Computed values

amorphous SiO2/HfO2 with an oxide layer of 50% Mg and 50% Y; r²SCAN (remark: a learned potential made the glass); shift in threshold voltage -0.422 V; thickness added by the inserted layer 2.02 Å; formation energy per cation from the crystalline oxide 0.022 eV
Hf(0001) on Si3Ge(112) [diamond structure (110)]; r2SCAN+rVV10; shortest distance across the interface 2.56 Å; interfacial dipole energy -0.0625 eV
GaAsSb (Sb fraction 0.125)/InGaAs (In fraction 0.125) heterostructure on a (001) In0.125Ga0.875As substrate; HSE06 with spin–orbit coupling; Ec(In0.125Ga0.875As) - Ec(GaAs0.875Sb0.125) -0.0867 eV; Ev(GaAs0.875Sb0.125) - Ev(In0.125Ga0.875As) 0.144 eV; theoretical energy gap of GaAs0.875Sb0.125 0.994 eV; theoretical energy gap of In0.125Ga0.875As 1.05 eV
Cmcm CaPtO3(110) on Fm-3m CaF2(110); r2SCAN+rVV10; ideal work of separation 1.24 J/m²; shortest distance across the interface 2.09 Å; interfacial dipole energy 1.02 eV
BeSiN2(010) on cubic HfO2(110); r2SCAN+rVV10; ideal work of separation 2.22 J/m²; shortest distance across the interface 1.60 Å; interfacial dipole energy 2.38 eV
F-43m CdTe(110) on F-43m BeSe(110); r2SCAN+rVV10; ideal work of separation 0.152 J/m²; shortest distance across the interface 2.64 Å; interfacial dipole energy -0.343 eV
Xe(100) on top of GaAs(110); r2SCAN+rVV10 with HSE06 band edges; Ev(Xe) - Ev(GaAs) -2.92 eV; Ec(Xe) - Ec(GaAs) 2.74 eV
Pt(111) on SrTl(111); r2SCAN+rVV10; ideal work of separation 3.03 J/m²; shortest distance across the interface 2.74 Å; CPD 2.22 eV
Pt(111) on top of polar orthorhombic hafnia-structured HfO2(110); r2SCAN+rVV10 (remark: this method failed a lab check: a work of adhesion's change between two substrates); ideal work of separation 1.69 J/m²; Wad (capped at 2γ_metal) 1.69 J/m²; wetting angle 101 degrees
CdS0.25Se0.3125Te0.4375/GaSb heterostructure on a (110) GaSb substrate; HSE06 with spin–orbit coupling; Ev(CdS0.25Se0.3125Te0.4375) - Ev(GaSb) -1.05 eV; theoretical energy gap of CdS0.25Se0.3125Te0.4375 1.22 eV; theoretical energy gap of GaSb 0.593 eV
TiSi2(010) [Cmcm] on AgScO2(01-12); r2SCAN+rVV10; shortest distance across the interface 1.85 Å; interfacial dipole energy 0.218 eV
monoclinic SrS3 (strontium trisulfide) (Pc); HSE06; valence band complexity factor Nv*K* from HSE06 1.0; minimum effective mass of holes over all directions at the HSE06 level 0.84 m₀; HSE06-calculated hole mass mh along the highest-mass direction 1.12 m₀; minimum vertical separation between the two highest valence bands near the VBM (HSE06) 0.71 eV; assured p-type complexity factor at the HSE06 level 1.0; assured m*_DOS,h (HSE06) 0.97 m₀
R-3m Pt2Te3(0001) on Ia-3 Lu2O3(110); r2SCAN+rVV10; shortest distance across the interface 3.00 Å; interfacial dipole energy 0.402 eV
Mg5Ni9P7 (P-6); r²SCAN; magnetic moment per atom 0.00 μB/atom
P-3m1 PtSe2(0001) on Pbcn AlTaO4(010); r2SCAN+rVV10 (remark: this method failed a lab check: work of separation); ideal work of separation 0.499 J/m²
B2 FeCo (Pm-3m); r²SCAN; bulk modulus 201 GPa [experiment: bulk modulus 188 GPa (300 K)]
CdBr2 on WSeTe; r2SCAN+rVV10 with HSE06 band edges (remark: this method failed a lab check: barrier for holes); Ev(WSeTe) - Ev(CdBr2) 3.28 eV
a-La0.7P0.3O1.8/4H-SiC heterojunction; r2SCAN with hybrid band edges (remark: a learned potential made the glass; this method failed a lab check: barrier for electrons); Ec(La0.7P0.3O1.8) - Ec(4H-SiC) 1.54 eV
Cm AlGa3N4(010) [wurtzite (11-20)] on F-43m ZnS(100); r2SCAN+rVV10 with HSE06 band edges; Ev(AlGa3N4) - Ev(ZnS) 0.132 eV; Ec(AlGa3N4) - Ec(ZnS) 0.461 eV
Rh(001) on top of ZnGa2O4(001); r2SCAN+rVV10 with HSE06 band edges; n-type Schottky barrier height 1.49 eV
Pnma YScO3(001) on Ia-3 La2O3(110); r2SCAN+rVV10; ideal work of separation 1.41 J/m²; shortest distance across the interface 2.08 Å; interfacial dipole energy 1.45 eV
hexagonal MoS2(0001) on ZnCN2(110); r2SCAN+rVV10; ideal work of separation 0.306 J/m²; shortest distance across the interface 3.05 Å; interfacial dipole energy -0.0812 eV
LaSeF(0001) on InAs(111)A; r2SCAN+rVV10; ideal work of separation 1.03 J/m²; shortest distance across the interface 2.55 Å; interfacial dipole energy 1.09 eV
Pd3Sn(100) on Cu(100); r2SCAN+rVV10; ideal work of separation 3.64 J/m²; shortest distance across the interface 2.49 Å; CPD 0.420 eV